DFT results

Task: estimate the GGA-PBEsol result for PuSn₃ [Pm3̄m] (remark: not the ground state).
Answer: mass density 10.29 g cm⁻³, avg. NN distance rNN 3.248 Å, unit cell dimension a 4.593 Å and average distance from the Sn site to its 12 nearest neighbors 3.248 Å
Measurements on it find a density of 9.96 g/cm³ (AuCu3 type, from X-ray cell) and a = 4.63 Å.

Task: estimate the GGA-PBEsol result for UGa [P-6m2].
Answer: mass density 14.06 g cm⁻³, avg. NN distance rNN 2.844 Å, unit cell dimension a 2.844 Å, lattice constant c 5.187 Å and shortest interatomic distance involving Ga 2.844 Å

Q: What does r²SCAN give for Li₂AlH₅ [P4/mmm]?
A: The mass density is 0.942 g cm⁻³, the avg. NN distance rNN is 1.863 Å, the unit cell dimension a is 5.003 Å, the lattice constant c is 3.232 Å and the average distance from the Li site to its 10 nearest neighbors is 2.417 Å.

Task: estimate the GGA-PBEsol result for La₄RuAg₃ [Pmm2].
Answer: mass density 7.775 g cm⁻³, avg. NN distance rNN 2.878 Å, unit cell dimension a 3.988 Å, lattice constant b 4.823 Å, lattice constant c 10.88 Å and average distance from the Ag site to its 9 nearest neighbors 3.148 Å